crystal, space group, case, method, remark, result, observed
NaMnGe2O6, C2/c, (11-1) surface, r2SCAN+U, -, specific surface energy 0.8 J m-2, -
Sc3Te4, I4/mmm, -, r2SCAN, -, total magnetic moment per atom 0.0 μ_B/atom, -
(10-10)-oriented AlSiCN surface, P3m1, -, r2SCAN, may be polar, specific surface energy 2.8 J m-2, -
Cu2CdSnTeSe3, Cm, -, "the study of doping limits (r2SCAN+rVV10, against HSE06's band edges)", -, CBM energy minus n-type Fermi-level pinning energy 0.10 eV; EF − EV at the p-type doping limit 0.01 eV, -
SnNi2Y2, Immm, -, r2SCAN+rVV10, -, G-modulus 35 GPa; Young's modulus of elasticity 94 GPa, -
CrSc15C8, P3m1, -, r2SCAN, -, mass per unit volume 3.22 g/cm3; energy above the lowest-energy combination of other phases 59 meV per atom; cohesive energy 5.71 eV atom⁻¹; Fermi-level density of states 0.35 per eV per atom, -
(116)-oriented SnNi7P2 surface, I4/mmm, -, r2SCAN, -, r2SCAN-calculated oxygen adsorption energy ΔE_O -0.06 eV; r2SCAN-calculated carbon adsorption energy ΔE_C 2.03 eV; E_ads(C) − E_ads(O) (r2SCAN) 2.10 eV, -
Th5Ge3, P63/mcm, -, r2SCAN+rVV10, -, G-modulus 43 GPa; Young's modulus of elasticity 111 GPa, -
Bi2SnHg, Pmmn, -, r2SCAN+rVV10, -, total magnetic moment per atom 0.0 μ_B/atom, -
ordered Sc0.25Al0.75N, Cm, -, HSE06, -, total magnetic moment per atom 0.0 μ_B/atom, -
Cu2Sr4O7, P21/c, -, HSE06, -, calculated smallest valence-to-conduction band separation at the same k-point 2.31 eV, -
ZnBeSi2P4, I-4, -, r2SCAN, -, volume 18 Å³ per atom, -
Ga8Sb7As, F-43m, -, r2SCAN+rVV10, -, total magnetic moment per atom 0.0 μ_B/atom, -
cadmium metavanadate, C2/m, -, HSE06, -, volume 14 Å³ per atom, volume = 12.01 Å³/atom (diffraction)
YHf3N4, P63/mmc, (10-16) surface, r2SCAN, -, specific surface energy 2.0 J m-2, -
Rb2Ga2B2P4O18H2, P-1, -, DD-RSH-CAM with spin-orbit coupling, -, calculated bandgap energy 9.8 eV, -